{"compound": "germanium(II) sulfide", "space_group": "R3m", "system": "(0001)-plane biaxial strain: -1%", "method": "rev-vdW-DF2", "volume [Å³/atom]": 20.3, "lab value": "unstrained GeS (Pnma): volume = 20.48 Å³/atom (diffraction)"}
{"compound": "SnGe3Si8", "space_group": "P3m1", "system": "+1% strain applied along the [0001] axis", "method": "DFT (PBE)", "mean transverse strain [%]": -0.164}
{"compound": "K3BiCl6", "space_group": "Fm-3m", "method": "MACE-MPA-0 (machine-learned potential)", "energy of formation [eV/atom]": -1.66}
{"compound": "W4S7Te", "space_group": "P3m1", "system": "-3% uniaxial strain along [11-20]", "method": "PBE+D3(BJ)", "lattice constant a [Å]": 3.183, "lattice constant c [Å]": 24.77, "density [g/cm³]": 8.465, "mean distance to the nearest neighbour [Å]": 2.422, "shortest distance from W to its first shell of neighbours [Å]": 2.386, "longest distance from W to its first shell of neighbours [Å]": 2.717}
{"compound": "TaNbP2", "space_group": "Imm2", "system": "(010)-plane biaxial strain: -1.2%", "method": "DFT (LDA)", "theoretical band gap [eV]": 0.00}
{"compound": "GeSe", "system": "sheet, +3% biaxial strain in its plane", "method": "AM05", "energy relative to the unstrained cell [meV/atom]": 12.66, "mean in-plane stress, positive in tension [N/m]": 1.431}
{"compound": "Pb2HfTiO6", "space_group": "Pmm2", "method": "rVV10+U", "lowest optical phonon at the zone centre (negative if imaginary) [cm⁻¹]": 34.10}
{"compound": "GeSi4C", "space_group": "Imm2", "method": "PET-OMat-S (machine-learned potential)", "shear modulus (Hill average) [GPa]": 64.37, "Young's modulus (Hill average) [GPa]": 159.3}
{"compound": "Au2Cu2BiSb", "space_group": "I4mm", "method": "PET-OMat-S (machine-learned potential)", "energy of formation [eV/atom]": -0.01}
{"compound": "InGaAl2Sb4", "space_group": "P-4m2", "method": "PET-OMat-S (machine-learned potential)", "volume [Å³/atom]": 31.7}
{"compound": "Ti3SSe5", "space_group": "P3m1", "method": "r2SCAN+rVV10", "remark": "doubtful: it includes the strain energy of another functional's geometry", "energy of formation [eV/atom]": -1.34}
{"compound": "HfZrRu3N5", "space_group": "Imm2", "method": "revPBE", "density of states within about 0.2 eV of the Fermi level [states/eV per atom]": 0.482}
{"compound": "TaVS5", "space_group": "Amm2", "method": "DFT (PBEsol)", "volume [Å³/atom]": 22.8}
{"compound": "Ba2Ca3As2O2", "space_group": "I4/mmm", "method": "DFT (r2SCAN)", "theoretical band gap [eV]": 1.50}
{"compound": "rhombohedral tungsten disulphide", "system": "P = 3 GPa", "method": "PBE+D3(BJ)", "change in volume [%]": -4.630}
{"compound": "HfTa2NbC4", "space_group": "I4/mmm", "method": "DFT (LDA)", "density of states within about 0.2 eV of the Fermi level [states/eV per atom]": 0.292}
{"compound": "Hf5ZrN6", "space_group": "P2/m", "system": "+1% strain applied along the [010] axis", "method": "DFT (PBEsol)", "volume [Å³/atom]": 11.5}
{"compound": "antifluorite dilithium selenide", "system": "+1.5% equibiaxial strain in (110), other strain components zero", "method": "hybrid DFT (HSE06)", "theoretical smallest direct gap [eV]": 4.124}
{"compound": "MgZnS2", "space_group": "P3m1", "method": "DFT (PBE)", "energy of formation [eV/atom]": -1.10}
{"compound": "ScTiCu2", "space_group": "Pm", "system": "on the lattice of ScZrCu2", "method": "PW91", "density of states within about 0.2 eV of the Fermi level [states/eV per atom]": 0.979, "mean Fermi velocity [10⁵ m/s]": 1.732}
{"compound": "HfNiSi2", "space_group": "P4/mmm", "method": "DFT (PBEsol)", "density [g/cm³]": 8.721, "mean distance to the nearest neighbour [Å]": 2.683, "lattice constant a [Å]": 3.883, "lattice constant c [Å]": 3.704, "mean distance from the Hf site to its 12 nearest neighbours [Å]": 2.704}
{"compound": "MgZnO2", "space_group": "P-4m2", "system": "+4.5% shear strain between [100] and [001]", "method": "DFT (LDA)", "energy relative to the unstrained cell [meV/atom]": 4.898, "shear stress [GPa]": 3.030}
{"compound": "VMo3N4", "space_group": "P-3m1", "system": "(0001)-plane biaxial strain: +1%", "method": "DFT (r2SCAN)", "strain normal to the (0001) plane [%]": -0.547}
{"compound": "CdSnCu2O4", "space_group": "C2", "method": "PBE+D3(BJ)", "lattice constant a [Å]": 7.835, "lattice constant b [Å]": 7.961, "lattice constant c [Å]": 7.837, "density [g/cm³]": 5.737, "mean distance to the nearest neighbour [Å]": 2.010, "β of the conventional cell [°]": 90.19}